First-principles data

L12 LuAl$_3$ (space group Pm$\bar{3}$m) | PET-OMat-S (machine-learned potential) | ΔE$_f$: -0.38 eV/atom
TaVSi (space group P3m1) | PET-MAD-S 1.6 (machine-learned potential) | ΔE$_f$: 0.05 eV/atom
WRuCuAl$_5$ (space group P4/mmm) | r²SCAN | ΔE$_f$: -0.35 eV/atom
CsCl-type MgRh (space group Pm-3m) | PBEsol | ΔE$_f$: -0.38 eV/atom
Pd$_3$Cu$_3$Sn$_2$ (space group P$\bar{6}$m2) | PBE | ΔE$_f$: -0.21 eV/atom
CdCo2Ge (space group Fm-3m) | SCAN | ΔE$_f$: 0.22 eV/atom
NbCu (space group P6$_3$/mmc) | PET-OMAD-S (machine-learned potential) | ΔE$_f$: 0.57 eV/atom
B2 YRh (space group Pm$\bar{3}$m) | PBEsol | ΔE$_f$: -0.80 eV/atom [measured: formation enthalpy -152.2 kJ/mol (powder, direct synthesis calorimetry at 1473 K)]
Sr$_2$PdO$_3$ (space group Immm) | PBEsol | ΔE$_f$: -2.16 eV/atom
In$_2$AlAsSb$_2$ (space group I$\bar{4}$m2) | r²SCAN | ΔE$_f$: -0.28 eV/atom
HfWC (space group P3m1) | r²SCAN | ΔE$_f$: -0.49 eV/atom
In$_3$GaSb$_4$ (space group P$\bar{4}$3m) | PBEsol | ΔE$_f$: -0.08 eV/atom
YAg$_2$B$_2$C (space group I4/mmm) | r²SCAN | ΔE$_f$: -0.14 eV/atom
Rb$_6$Te$_2$Se (space group Immm) | PBEsol | ΔE$_f$: -1.00 eV/atom
Hf4CN3 (space group Pm-3m) | PBEsol | ΔE$_f$: -1.78 eV/atom
IrHg$_2$ (space group P4/mmm) | r²SCAN | ΔE$_f$: 0.21 eV/atom
MoAl2 (space group P6/mmm) | r2SCAN+SOC | ΔE$_f$: -0.17 eV/atom
SrGe$_4$ (space group I4/mmm) | r²SCAN | ΔE$_f$: -0.17 eV/atom
D019 Ti$_3$Ga (space group P6$_3$/mmc) | PBEsol | ΔE$_f$: -0.36 eV/atom
W$_7$Ti (space group P$\bar{4}$m2) | r²SCAN | ΔE$_f$: 0.07 eV/atom
TiSi$_3$Ru$_4$ (space group Im$\bar{3}$m) | PBEsol | ΔE$_f$: -0.81 eV/atom
NiAgRh$_2$ (space group I4/mmm) | PBE (remark: doubtful: it includes the strain energy of another functional's geometry) | ΔE$_f$: 0.29 eV/atom
TaWMoIr (space group F$\bar{4}$3m) | PBEsol | ΔE$_f$: -0.08 eV/atom
TiCoCu$_2$ (space group P4mm) | optB88-vdW | ΔE$_f$: -0.13 eV/atom